Li2CaSiO4 (P3121), -1.2% uniaxial strain along [0001] / DFT-PBEsol / unit cell dimension a: 4.949 Å / c lattice constant: 11.94 Å / crystal density: 2.872 g cm⁻³ / mean nearest-neighbour (NN) spacing: 1.796 Å / shortest Li–neighbor distance in the first coordination shell: 1.875 Å / maximum first-shell bond length around lithium: 1.972 Å
InGaAs2 (Cm), +1.2% uniaxial strain along [100] / DFT-PBE / unit cell dimension a: 22.23 Å / lattice constant b: 4.209 Å / c lattice constant: 7.323 Å / crystal density: 5.173 g cm⁻³ / mean nearest-neighbour (NN) spacing: 2.543 Å / shortest As–neighbor distance in the first coordination shell: 2.485 Å
NaV2O5 (Pmn21) / PBE+U / unit cell dimension a: 3.646 Å / lattice constant b: 5.129 Å / c lattice constant: 11.49 Å; vs lab value: a = 3.611, b = 4.797, c = 11.318 Å (diffraction, on the paper's own axes)
Hf3Zr4Sn (Pmm2), +4.5% uniaxial strain along [001] / DFT-PBE / unit cell dimension a: 3.180 Å / lattice constant b: 10.09 Å / c lattice constant: 5.786 Å / crystal density: 9.117 g cm⁻³ / mean nearest-neighbour (NN) spacing: 3.124 Å / shortest Hf–neighbor distance in the first coordination shell: 3.116 Å
Ge3Si5 (P3m1) / DFT-PBEsol / unit cell dimension a: 3.892 Å / c lattice constant: 12.85 Å / crystal density: 3.529 g cm⁻³ / mean nearest-neighbour (NN) spacing: 2.377 Å
Hf3TiCN3 (P4mm), +1% biaxial strain in the (110) plane / DFT-r2SCAN / unit cell dimension a: 3.189 Å / c lattice constant: 9.055 Å / crystal density: 11.50 g cm⁻³ / mean nearest-neighbour (NN) spacing: 2.189 Å / shortest C–neighbor distance in the first coordination shell: 2.172 Å / maximum first-shell bond length around carbon: 2.272 Å
K2ZnZrO4 (F-43m), at 1.5 GPa / DFT-PBE / unit cell dimension a: 8.883 Å / crystal density: 2.831 g cm⁻³ / mean nearest-neighbour (NN) spacing: 2.356 Å / shortest O–neighbor distance in the first coordination shell: 1.909 Å / maximum first-shell bond length around oxygen: 1.938 Å / volumetric strain: -2.311 %
HfMn4Al8 (I4/mmm) / DFT-PBE / unit cell dimension a: 8.680 Å / c lattice constant: 4.894 Å / crystal density: 5.532 g cm⁻³ / mean nearest-neighbour (NN) spacing: 2.555 Å